Computed values

SrMgAsBr (P4/nmm) | DFT (PBEsol) | directionally averaged hole effective mass (harmonic mean): 1.062 m_0 | G$_{H}$: 15.82 GPa | modulus of elasticity (Hill average): 41.39 GPa | elastic stiffness constant C$_{11}$: 65.10 GPa | elastic stiffness constant C$_{12}$: 28.20 GPa
CoCuAl$_{2}$ (Pmc2$_{1}$) | DFT (PBEsol) | lowest ω$_{opt}$(Γ) (< 0 if imaginary): 61.91 1/cm | e-ph coupling constant: 0.345 | electronic MFP λ$_{e}$ (T = 300 K): 8.669 nm
ZnRhIn$_{2}$ (P4/mmm) | r2SCAN+rVV10+SOC | density of states within about 0.2 eV of the Fermi energy: 0.320 states/eV per atom | average Fermi velocity: 7.325 10⁵ m/s
IrGe (P213) | PET-OMAD-S (machine-learned potential) | formation enthalpy: -0.23 eV atom⁻¹; vs expt.: IrGe (Pnma): formation enthalpy -66.2 kJ/mol (by direct synthesis calorimetry)
Sb$_{2}$Se$_{2}$Te (R$\bar{3}$m), -3% uniaxial deformation along [11$\bar{2}$0] | DFT-LDA | atomic volume: 26.8 Å3/atom; vs expt.: unstrained Sb2Se2Te (R3m): volume 28.79 Å³/atom (diffraction)
wurtzite CdS (P63mc), -0.75% uniaxial strain along [1-100] | OFR2 | atomic volume: 24.9 Å3/atom; vs expt.: unstrained CdS (P63mc): volume 25.12 Å³/atom (diffraction)
MgS (R3m) | r2SCAN meta-GGA | calculated smallest direct gap: 4.159 eV
VRuCoSi$_{3}$ (R3m), (0001) in-plane biaxial strain of +2% | r2SCAN+rVV10 | atomic volume: 14.2 Å3/atom
Ba2ZnO2ClBr (I4mm) | r2SCAN+D3(BJ)-ATM | static dielectric constant κ: 12.1
LaLuY2O6 (Pm), +1% uniaxial strain along [100], other dimensions held | DFT (PBEsol) | energy difference ΔE with respect to the unstrained lattice: 0.719 meV/atom | σ (uniaxial, tension positive): 1.664 GPa
CuZnAs (P6$_{3}$mc) | HSE06 hybrid DFT (remark: without LO-TO splitting) | ω$_{max}$(Γ): 231 1/cm
Na$_{2}$Ag$_{2}$TiS$_{4}$ (C222) | DFT (PBEsol) | atomic volume: 22.7 Å3/atom